First-principles data

Compound & Symmetry & System & Method & Remark & Result & lab value \\
\hline
SrLaCuS3 & Cmcm & under uniaxial strain of +0.8% in the [010] direction & HSE06 & - & computed band gap 2.34 eV & unstrained SrLaCuS3 (alloy, Pnma): band gap = 1.86 eV (diffuse reflectance) \\
GaB4N3P2 & R3m & - & GW (G0W0@HSE06) & - & computed band gap 1.60 eV & - \\
Nb2Mo5 & C2/m & - & r2SCAN & - & lattice constant a 10.11 Å; lattice constant b 3.190 Å; lattice constant c 7.123 Å; density 9.724 g/cm³; mean distance to the nearest neighbour 2.738 Å; β of the conventional cell 98.10 ° & - \\
C16H6F4N2O2 & P2_1/c & P = 2 GPa & optPBE-vdW & doubtful & hole mass (harmonic mean over directions) 4.098 m_e & - \\
ZnSiAs2 (zinc silicon arsenide) & Pna2_1 & - & r2SCAN & - & volume 21.5 Å³/atom & - \\
HfMn2Ni9 & P4/mmm & -1.5% uniaxial strain along [100] & r2SCAN & - & magnetic moment 0.93 μB/atom & - \\
stannite-type CZTSe & - & applied [110]–[001] shear of +4.5% & HSE06 & - & computed smallest direct gap 0.563 eV & unstrained Cu2ZnSnSe4 (tetragonal, I-4): band gap = 1.0 eV \\
MnGe2 & P4/mmm & ↑↓↑↓ spin stacking of (001) planes & PBEsol+SOC & - & density of states within about 0.4 eV of the Fermi level 0.638 states/eV per atom; largest spin moment on one atom 0.698 μB; largest orbital moment on one atom, in size 0.007 μB; energy relative to the ferromagnetic start -1.34 meV per Mn atom & - \\